Simulation summary

W₂NbS₃Se₃ in Cm was studied in rVV10, where its computed VBM–CBM gap equals 0.00 eV.
NaAlI₄ in I4̄ was studied in PET-OMAD-S+D3(BJ) (machine-learned potential) (remark: without LO-TO splitting), where its highest-frequency Γ mode without LO–TO splitting equals 337 1/cm.
ZnSn in Pm3̄m was studied in PBEsol, where its heat of formation equals 0.15 eV atom⁻¹.
YAgTe₂ in P4̄2₁m was studied in r2SCAN+D3(BJ), where its V/N equals 29.2 Å^3/atom.
Ca₃W₂O₉ in R3̄m was studied in PBEsol, where its electron effective mass m* equals 0.62 m_e.
Within HSE03, NbMo₅ in Cmmm (remark: without LO-TO splitting) is found to have a highest-frequency Γ mode without LO–TO splitting of 279 1/cm.
CdInPSe in R3m was studied in GW (G₀W₀@r2SCAN), where its computed VBM–CBM gap equals 1.33 eV.
ZnGePAs in R3m was studied in r²SCAN, where its V/N equals 21.4 Å^3/atom.
Within r2SCAN+D3(BJ)-ATM+SOC, Cs₃Rb₃Au₄I₂ in C2/m is found to have an enthalpy of mixing ΔH_mix from the Immm end members Cs₃Au₂I and Rb₃Au₂I of 3.115 meV atom⁻¹.
VPdNi2Ge2 in P4mm (at 15 GPa) was studied in HSE06, where its lowest Γ-point phonon frequency excluding acoustic modes (imaginary reported as negative) equals 110.9 1/cm.
Within GFN1-xTB (tight binding), rutile-type RuO₂ (-2.25% biaxial strain in the (001) plane, other dimensions held) is found to have a lowest Γ-point phonon frequency excluding acoustic modes (imaginary reported as negative) of 152.0 1/cm.
Within vdW-DF-cx, MgCu2GeTe4 in I-42m is found to have a bulk modulus B of 50 GPa.
Within r2SCAN+D4, Cs₂TeF₄Cl₂ in I4/mmm is found to have a hole effective mass mh* harmonically averaged over directions of 2.641 m_e.
Within HSE06+D3(BJ), SiAsH in R3m is found to have a computed VBM–CBM gap of 2.81 eV.
Within r2SCAN+SOC, Au (-1.5% uniaxial strain along [001]) (remark: doubtful: the k-mesh, or the interpolation on it, may be too coarse) is found to have a V/N of 17.4 Å^3/atom. Experiment gives unstrained Au (Fm-3m) a volume of 16.88 Å³/atom (293 K, diffraction).
NiPt₂B₃ in C2/m was studied in r2SCAN+rVV10, where its heat of formation equals -0.16 eV atom⁻¹.
Within LDA, GaAl₄As₃P₂ in R3m is found to have a computed lowest direct band-gap energy E_dir of 1.415 eV.
Within SOGGA, PtCdAg₂ in P6̄m2 is found to have a computed VBM–CBM gap of 0.00 eV.
Within HSE06, KLaSn₂O₆ in C2/m is found to have a computed VBM–CBM gap of 4.32 eV.
Within optB88-vdW, MgZnGeS4 in I-4 (-2.4% uniaxial strain along [110]) is found to have a total energy per atom referenced to zero strain of 2.292 meV atom⁻¹ and a uniaxial stress (tension positive) of -1.634 GPa.
Cu₅SnSi in P4/mmm was studied in HISS, where its computed VBM–CBM gap equals 0.00 eV.
Within r²SCAN, Fe₄Co₅ in I4/mmm (on the lattice of Fe4Pd5) is found to have a total magnetic moment per atom of 2.41 μB per atom.
Within r2SCAN+D3(BJ), ZrHf₂S₂Se₄ in P3m1 (on the lattice of ZrPt2S2Se4) is found to have a lowest Γ-point phonon frequency excluding acoustic modes (imaginary reported as negative) of 35.44 1/cm.
Within PBEsol, TaCu2 in P6/mmm is found to have a ⟨ρλ⟩ (orientational average) of 14.42 10⁻¹⁶ Ω m², a ρ0λ within the basal plane of 28.46 10⁻¹⁶ Ω m², a c-axis resistivity–mean free path product of 7.256 10⁻¹⁶ Ω m², a Voigt-Reuss-Hill Poisson ratio ν_VRH of 0.301, a longitudinal wave speed cL in a polycrystal of 4.959 km/s and a vt (polycrystal) of 2.646 km/s.